Calculations on beta-Si3N4 (space group P63/m) (start: r²SCAN) with G0W0@r²SCAN yield a lowest direct QP gap from one-shot GW starting from r2SCAN of 6.98 eV and a difference between the direct and fundamental band gaps (G0W0 from r2SCAN) of 0.23 eV. In the lab, Si3N4 (cubic spinel, Fd-3m) shows a band gap of 4.8 eV (powder, soft X-ray absorption and emission spectroscopy). With r²SCAN, we obtain for orthorhombic Mn3SiC (space group Cmcm) a magnetic moment per atom of 1.48 μ_B/atom. With r²SCAN, we obtain for rhombohedral FeCo5Al4 (space group R-3m) a modulus of rigidity (G) of 94 GPa and a Young's modulus E of 241 GPa. With r²SCAN, we obtain for tetragonal NdNi2Bi2 (space group P4/nmm) a volume of 21.6 Å^3/atom. With r²SCAN, we obtain for layered perovskite KLaTiO4 an enthalpy of formation of -3.28 eV per atom. Calculations on the tetragonal CaGa2Te4 (100) surface (space group I422) with r²SCAN+rVV10 yield a surface energy per unit area of 0.31 J m⁻². With r²SCAN, we obtain for Fe5Co4Ge (space group R-3m) a magnetic moment per atom of 2.00 μ_B/atom. Calculations on CdZn4S5 (space group Cmc21) with DD-r²SCANH with spin-orbit coupling yield a computed energy gap of 3.64 eV. In the lab, CdZn4S5 (alloy, F-43m) shows a band gap of 3.25 eV (film, 190 nm, optical absorption). Calculations on monoclinic Sc3WO7 (space group C2) (nonmagnetic calculation) with r²SCAN yield a volume of 11.3 Å^3/atom. Calculations on the (111) surface of Ca3Ir4Ge4 (space group I-43m) with r²SCAN yield a surface energy per unit area of 1.40 J m⁻². With r²SCAN, from the elastic constants, we obtain for hexagonal Ti3C2P (space group P63/mmc) a polycrystalline longitudinal sound velocity of 9.34 km s⁻¹, a polycrystalline shear wave velocity vs of 5.57 km s⁻¹ and a ΘD (elastic) of 804 K. Calculations on the hexagonal FeAs (11-20) surface (space group P63/mmc) with r²SCAN (remark: perhaps lowered by a distortion) yield a surface energy per unit area of 0.96 J m⁻². With r²SCANh, we obtain for monoclinic PbZn31O16Se16 (space group C2) a computed fundamental gap including spin–orbit effects of 1.48 eV, a ρ of 5.86 g/cm^3 and an E_hull (compound itself excluded from the hull) of 124 meV per atom. With HSE06, we obtain for triclinic Bi14MoO24 (space group P1) a computed energy gap of 3.80 eV. Calculations on tetragonal LaLu7Bi8O32 (space group I4) with B3LYP yield a volume of 13.2 Å^3/atom. With r²SCAN, we obtain for the tetragonal Sc2AgGe2 (301) surface (space group P4/mbm) a surface energy per unit area of 1.23 J m⁻².